Q: What does DFT-r2SCAN give for K4ZnP2 (C2221)?
A: The calculated minimum direct band gap is 1.595 eV.

Experiment gives SiO2 (P42/mnm) an optical gap of 8.75 eV (single crystal, 290 K, optical absorption threshold).
Task: estimate the HSE03 result for α-quartz SiO2 (P3121).
Answer: calculated minimum direct band gap 7.562 eV

Q: What does EAM (force field) give for cubic NiCu$_2$Al (F-43m, no. 216) (3 GPa)?
A: The lowest optical phonon frequency at Γ (imaginary shown as negative) is 178.5 cm^-1.

Q: What does DFT-PBEsol give for a nanosheet of Sn$_3$MgO$_4$?
A: The ⟨d$_{NN}$⟩ is 2.090 Å, the out-of-plane distance between the outermost atoms is 2.368 Å and the distance from tin to the furthest atom in its first coordination sphere is 2.244 Å.

Q: What does PET-OMAD-S (machine-learned potential) give for tetragonal BaCuSnO$_4$ (I4mm, no. 107) (10 GPa)?
A: The cell volume per atom is 12.6 A^3/atom.

Q: What does DFT-PBE give for HfNbO₄ (R3̄m, #166)?
A: The ΔE$_f$ is -2.88 eV atom⁻¹.

Task: estimate the rev-vdW-DF2 result for cubic Pb$_3$HgNbP$_4$ (P-43m, no. 215) (8 GPa).
Answer: DOS within ~0.2 eV of E$_F$ 0.400 states/eV per atom

Experiment gives C (P63/mmc) a = 2.52, c = 4.12 Å (diffraction). Experiment gives C (hexagonal, P63/mmc) a density of 2.25 g/cm³ (293 K).
Task: estimate the DFT-PBEsol result for lonsdaleite (C).
Answer: theoretical density 3.537 g cm⁻³, ⟨d$_{NN}$⟩ 1.536 Å, lattice parameter along the a axis 2.501 Å, c lattice constant 4.164 Å and average distance from the C site to its 4 nearest neighbors 1.542 Å